formula, symmetry, system, expt., method, result
PbCdS2, Cm, -, -, LDA, formation energy -0.53 eV per atom
h-BN, -, -2.25% biaxial strain in the (0001) plane, "unstrained BN (hexagonal, P63/mmc): density 2.27 g/cm³ (ceramic, sintered); unstrained BN (hexagonal, graphite-like, P63/mmc): a = 2.504, c = 6.674 Å", rev-vdW-DF2, length of lattice vector a 2.453 Å; c-axis lattice parameter 6.521 Å; density 2.425 g/cc; mean nearest-neighbour distance 1.417 Å; d_min(B–first shell) 1.417 Å; first-shell B bond distance (max.) 1.417 Å
MoWGe₂, P2₁, -, -, PET-OMAD-S (machine-learned potential), incompressibility 205 GPa
La₂CuSnO₆, R3̄, -, -, PBE, formation energy -2.29 eV per atom
LaInS₃, P3m1, -, -, PBE, formation energy -1.22 eV per atom
Rb₂PdBr₄, P4/mmm, -, -, r2SCAN, computed lowest direct band-gap energy E_dir 1.552 eV
MnCoPd₃Pt₃, Pmm2, -, -, PBEsol, N(E) within ~0.2 eV of EF 1.247 states/eV per atom; spin polarization near the Fermi level -39.11 %; largest atomic spin magnetic moment 3.858 Bohr magnetons
CuAl₂, Fm3̄m, on the lattice of PtAl2, -, PBEsol, mean nearest-neighbour distance 2.553 Å; mean Cu-site bond distance (CN = 8) 2.553 Å
AgCuS, Cmcm, +3% biaxial strain in the (001) plane, unstrained AgCuS (Cmcm): volume 18.00 Å³/atom (diffraction), PBE, volume 19.8 Å³ per atom
Ga₃Sc₂AlPN₅, P3, +1.5% biaxial strain in the (11-20) plane, -, MACE-MPA-0+D3(BJ) (machine-learned potential), E_strained − E_unstrained 3.474 meV/atom; ⟨σ∥⟩ (tension positive) 2.816 GPa
InAl, R-3m, -, -, PBE, wavenumber of the lowest-lying optical phonon at the Brillouin zone centre (negative if imaginary) 48.71 cm-1
beta-cristobalite SiO₂, I4̄2d, -, "SiO2 (quartz, P3121): band gap 9.0 eV (approximate)", GW (G0W0@PBE), computed Eg 8.74 eV